Mg<sub>2</sub>S<sub>3</sub>Tl<sub>2</sub> in R-3m, rhombohedral | PBEsol | volume per atom: 22.6 Å³ per atom
(0001) AcNaTe<sub>2</sub> surface in R-3m, rhombohedral | r2SCAN+rVV10 | ionisation energy: 4.15 eV
Hg<sub>2</sub>InLiTe<sub>4</sub> in I-42m, tetragonal | r2SCAN+rVV10 | formation energy: -0.45 eV atom⁻¹
CuPZn in F-43m, cubic | PBEsol | formation energy: -0.09 eV atom⁻¹
N<sub>36</sub>PbSb<sub>3</sub> in P1, triclinic | r2SCAN+rVV10 | magnetic moment per atom: 0.00 μB per atom
(001) Ba<sub>5</sub>Ga<sub>2</sub>O<sub>5</sub>Pt<sub>2</sub> surface in I4/mmm, tetragonal | PBEsol | surface energy per unit area: 0.43 J/m^2
Fe<sub>5</sub>O<sub>24</sub>P<sub>6</sub>V in R3, rhombohedral | r2SCAN+U | rigidity modulus: 47 GPa | Young's modulus E: 128 GPa
AlCoMn<sub>2</sub> in F-43m, cubic | r2SCAN | degree of elongation of the equilibrium particle shape: 1 | degree of flatness of the equilibrium particle shape: 1 | weighted surface energy γ̄ (Wulff shape): 2.17 J/m^2 | formation energy E<sub>f</sub> of 5 nm NPs: -0.078 eV atom⁻¹ | degree of sphericity of the equilibrium crystal habit: 0.96
(100) C<sub>27</sub>Ta<sub>26</sub> surface in Fm-3m, cubic, slab: large | r2SCAN | r2SCAN-calculated fluorine adsorption energy ΔE_F: -1.62 eV
Y5Rh4Ge10 in P4/mbm | r2SCAN | volume per atom: 19.1 Å³ per atom
Ag<sub>2</sub>ClS<sub>2</sub>Sc in P-3m1, trigonal | HSE06 | calculated minimum direct band gap: 1.59 eV | calculated E<sub>g</sub>^SOC: 1.54 eV
B<sub>15</sub>Pr<sub>3</sub>Si<sub>2</sub> in Pmma, orthorhombic | PBEsol | volume per atom: 11.2 Å³ per atom
Ba<sub>2</sub>Pt in P-3m1, trigonal | r2SCAN | formation energy: -0.72 eV atom⁻¹
Br<sub>4</sub>Cd<sub>3</sub>I<sub>4</sub>Sn<sub>2</sub>Te in P-3m1, trigonal, H interstitial | r2SCAN+rVV10, against HSE06's band edges | H⁺ interstitial formation energy at the valence band edge: 2.11 eV
(001) CuPt<sub>2</sub>Zr surface in Pmmn, orthorhombic | r2SCAN | H<sub>2</sub>O adsorption energy (r2SCAN): -0.63 eV | NH<sub>3</sub> adsorption energy (r2SCAN): -0.90 eV | adsorption energy of H<sub>2</sub>O relative to that of NH<sub>3</sub> at the r²SCAN level: 0.27 eV
MgO<sub>5</sub>Si<sub>2</sub> in Pbam, orthorhombic | r2SCAN | ρ: 3.00 g/cm^3 | energy relative to the most stable decomposition products: 54 meV/atom | atomization energy per atom: 6.15 eV atom⁻¹
BeCO3 in R-3, (0001) surface | r2SCAN+rVV10 | surface energy per unit area: 0.46 J/m^2
GaLaNi<sub>4</sub> in Cmmm, orthorhombic | r2SCAN | volume per atom: 14.6 Å³ per atom
OTi<sub>3</sub> in P312, trigonal | r2SCAN | volume per atom: 13.5 Å³ per atom [measured: OTi3 (P-31c): volume 13.72 Å³/atom (diffraction)]
BrPZn<sub>2</sub> in I-42d, tetragonal | HSE06 | calculated minimum direct band gap: 2.79 eV | calculated E<sub>g</sub>^SOC: 2.72 eV | ρ: 4.18 g/cm^3 | energy relative to the most stable decomposition products: 4 meV/atom
L12 Ni<sub>3</sub>Sn in Pm-3m, cubic | r2SCAN | ρ: 9.76 g/cm^3 | energy relative to the most stable decomposition products: 6 meV/atom | atomization energy per atom: 4.43 eV atom⁻¹ | D(E<sub>F</sub>): 0.53 per eV per atom
Ca<sub>3</sub>S<sub>4</sub>SiY<sub>2</sub> in C2/m, monoclinic | HSE06 | calculated E<sub>g</sub>: 0.67 eV
HfN<sub>2</sub>Ti<sub>2</sub> in Immm, orthorhombic | r2SCAN | ρ: 8.16 g/cm^3 | energy relative to the most stable decomposition products: -17 meV/atom | atomization energy per atom: 6.74 eV atom⁻¹ | D(E<sub>F</sub>): 0.40 per eV per atom
Be<sub>3</sub>Te<sub>4</sub>Zn in P6<sub>3</sub>mc, hexagonal | r2SCAN | calculated minimum direct band gap: 2.10 eV